Computed values

crystal & symmetry & system & theory & result & lab value \\
\hline
AgGaSeS & P-4, no. 81 & 2 + 2 superlattice & PBE+D3(BJ) & computed VBM–CBM gap 0.63 eV & AgGaSeS (alloy, I-42d): band gap = 2.33 eV (nanostructure, UV-vis absorption edge extrapolation) \\
ordered AlAs$_{0.5}$P$_{0.5}$ & P3m1, no. 156 & 1 + 1 superlattice & GFN1-xTB (tight binding) & mean atomic volume 21.4 Å³ per atom & - \\
Sb$_2$SeTe$_2$ & - & free-standing 2D crystal, two layers, turned 180°, Se over Sb & HSE06 & computed VBM–CBM gap 0.61 eV & - \\
PdNiSe$_4$ & P2/m, no. 10 & - & r2SCAN & computed VBM–CBM gap 0.00 eV & - \\